At the WC level, Ta2Si (I4/mcm) shows a mean density of states in a window of roughly ±0.2 eV centred on EF of 0.560 states/eV per atom.
According to HSE06, NaSrAlH6 (F-43m) (+4.5% shear strain between [001] and [110]) has a calculated direct gap Eg,dir of 3.617 eV, an E_strain of 1.816 meV per atom and a shear component of the stress tensor of 1.141 GPa.
At the PBEsol level, BaAu2Ge2 (#139) shows a mean density of states in a window of roughly ±0.2 eV centred on EF of 0.369 states/eV per atom, a Drude ħω_p (rms average over x, y and z) of 5.183 eV, an ab-plane unscreened plasma frequency of 4.924 eV, an ωp ∥ c of 5.666 eV, a direction-averaged ρλ of 14.90 10⁻¹⁶ Ω m² and a basal-plane ρλ of 15.83 10⁻¹⁶ Ω m².
According to r2SCAN, ordered TiSb0.5P0.5 (#194) has a heat of formation of -1.02 eV atom⁻¹.
According to GFN1-xTB (tight binding), Cu8Ag (#139) has a polycrystalline shear modulus in the Voigt-Reuss-Hill approximation of 20.71 GPa, an E_Hill of 57.20 GPa, a C11 of 114.9 GPa, a C12 of 56.79 GPa, a C13 of 69.36 GPa and a C33 of 98.42 GPa.
According to HSE06, Pb4ZnS3Se2 (I4mm) has an electron effective mass m* of 0.24 m₀.
At the DD-PBE0 level, PSF3 (Pmn21) shows a calculated direct gap Eg,dir of 8.909 eV.
At the WC level, Mg2PtRhCu4 (#139) shows a mean density of states in a window of roughly ±0.2 eV centred on EF of 0.302 states/eV per atom.
According to PBEsol, gamma′-Ni3Al (-0.8% equibiaxial strain in (001)) (remark: without LO-TO splitting) has an ω_max(Γ) of 349 cm^-1.
According to r²SCAN+rVV10, Ge2SeTe (R3m) (remark: doubtful: the gap is so narrow that the bands may be inverted) has an electron effective mass m* of 0.22 m₀.
At the LDA level, SrZn2 (Cmmm) (remark: doubtful: the cell's symmetry or starting geometry may have kept it from a lower structure) shows an atomic volume of 22.8 A^3/atom. Experiment gives SrZn2 (Imma) a volume of 24.28 Å³/atom (diffraction).
At the vdW-DF2 level, δ-HfN shows an atomic volume of 12.3 A^3/atom. As measured, it has a volume of 11.53 Å³/atom (diffraction).
At the HISS level, KBiIn2I5Cl (#1) (remark: doubtful) shows an electron effective mass m* of 1.39 m₀.
At the PBEsol level, Sr3OS2 (P-3m1) shows a calculated VBM–CBM gap of 2.25 eV.
According to HSE06, ordered GaP0.5As0.5 (#156) (sheared by +2.25% between the [11-20] and [1-100] axes) (remark: without LO-TO splitting) has an ω_max(Γ) of 384 cm^-1.
At the HSE06 level, BaScAuTe3 (Cmcm) shows a volumetric mass density of 6.947 g/cm³, an average nearest-neighbour interatomic distance of 2.910 angstrom, a unit-cell parameter a of 4.387 angstrom, a unit-cell parameter b of 14.86 angstrom, a c lattice constant of 11.18 angstrom and an average of the 6 shortest interatomic distances from the Sc site of 3.001 angstrom.